Calculated properties

formula; space group; method; remark; magnetic moment [μB per atom]; experiment
Na2InPb; Pmmm; DFT-PBEsol; -; 0.00; -
WO3 (tungsten trioxide); P31m, #157; DFT (r2SCAN); -; 0.00; -
In2ZrBr3Cl3; Cm; r²SCAN+rVV10; -; 0.00; -
BaSrMg2Rh; Pmmn; DFT (r2SCAN); -; 0.00; -
Ra2LuSbO6; Fm-3m, #225; DFT (r2SCAN); -; 0.00; -
HfI; P4/nmm, #129; rev-vdW-DF2; -; 0.00; -
TlPbAcCl6; Imm2; r²SCAN+rVV10; -; 0.00; -
PbLaLuS4; Pnma; DFT-PBEsol; -; 0.00; -
SBrCl3; Pc, #7; r²SCAN+rVV10; -; 0.00; -
LuTiO3Cl; C2/m, #12; DFT (r2SCAN); -; 0.00; -
CaTaN2; Pmmn, #59; DFT (r2SCAN); -; 0.00; -
SmVO4 (samarium vanadate); Ia-3d, #230; DFT (r2SCAN); 4f moments left out; 0.00; -
Na2NiRhGe2; P-4m2; DFT (r2SCAN); the magnetic order is undecided; 0.00; -
Rb2Sr2Zn2Te7; C2/m; r²SCAN+rVV10; -; 0.00; -
TcIrB4; Pmma, #51; r²SCAN+rVV10; -; 0.00; -
CaIr2B2; Fddd, #70; r²SCAN+rVV10; -; 0.00; -
GaTeCl; Pca2_1, #29; r²SCAN+D4; -; 0.00; -
CaZn2; P6/mmm, #191; DFT (r2SCAN); -; 0.00; -
Na2LiAlF6; Fm-3m, #225; r²SCAN+rVV10; -; 0.00; -
Na2PdP2; Cmcm, #63; r²SCAN+rVV10; -; 0.00; -
NaPd; R-3m, #166; DFT (r2SCAN); -; 0.00; -
CsNaO; P4/nmm; hybrid DFT (HSE06); -; 0.00; -
In7N; P-4m2, #115; r²SCAN+rVV10; -; 0.00; -
CrB-type manganese monoboride; -; DFT (r2SCAN); -; 1.04; saturation moment per atom 0.77 μB (10 K, vibrating-sample magnetometry)